Task: estimate the WC result for ZnIn2SSe3 (space group P1) (remark: doubtful: it includes the strain energy of another functional's geometry).
Answer: enthalpy of formation -0.58 eV per atom

Q: What does HSE06 give for ordered Hf₀.₂₅Ti₀.₇₅Se₂ (space group #1) (remark: doubtful: it includes the strain energy of another functional's geometry)?
A: The mixing energy relative to HfSe₂ and TiSe₂ in the P21/c structure is 10.17 meV atom⁻¹.

Q: What does HSE06 give for AlSb (space group #194) (+2% biaxial strain in the (0001) plane)?
A: The V/N is 23.5 Å³/atom.
When unstrained AlSb (F-43m) is measured, the volume is 28.86 Å³/atom (diffraction).

Q: What does PBEsol give for vacancy-ordered double perovskite Br₆Rb₂Ti?
A: The orientationally averaged electronic relative permittivity ε_r,∞ is 4.331, the direction-averaged n(0) is 2.081 and the linear birefringence (e-ray index minus o-ray index) is 0.000.

Task: estimate the RS-DDH result for LiNaSe (space group #131).
Answer: calculated lowest direct bandgap 4.082 eV

Task: estimate the revPBE0 result for Al₂InN₃ (space group #119) (+0.5% biaxial strain in the (001) plane).
Answer: calculated lowest direct bandgap 3.662 eV

Task: estimate the HISS result for Y2Ag2ZnHgGa4 (space group C222).
Answer: V/N 19.6 Å³/atom

Q: What does HSE06+D3(BJ) give for alpha-NO₂?
A: The calculated E_g is 4.68 eV.

Task: estimate the EV93 result for PbCd3TeSSe2 (space group Cm).
Answer: orientationally averaged electronic relative permittivity ε_r,∞ 6.955 and direction-averaged n(0) 2.637

Task: estimate the SevenNet-0 (machine-learned potential) result for InMgPt₂ (space group #63) (remark: without LO-TO splitting).
Answer: ω_max(Γ) 265 cm⁻¹

Task: estimate the LDA+SOC result for CdFrI₃ (space group #221).
Answer: bulk modulus B 27 GPa

Task: estimate the PBEsol result for Cu₂HgZr (space group #225).
Answer: enthalpy of formation -0.20 eV per atom

Task: estimate the AM05 result for Br₆SnZr (space group #148).
Answer: Θ_D (elastic) 148.2 K

Task: estimate the LDA result for SiZn₄ (space group #87).
Answer: density of states within about 0.2 eV of the Fermi energy 0.284 states/eV per atom

Task: estimate the M08-SO result for K₂O₄W (space group #227).
Answer: calculated lowest direct bandgap 9.008 eV

Q: What does PBEsol give for As₂In₇Sb₅ (space group #160)?
A: The c44 is 18.99 GPa, the ν (Hill average) is 0.301, the Vickers hardness (empirical model) is 3.143 GPa, the longitudinal wave speed c_L in a polycrystal is 3.597 km s⁻¹, the shear sound speed (polycrystalline) is 1.919 km s⁻¹ and the Θ_D (elastic) is 199.4 K.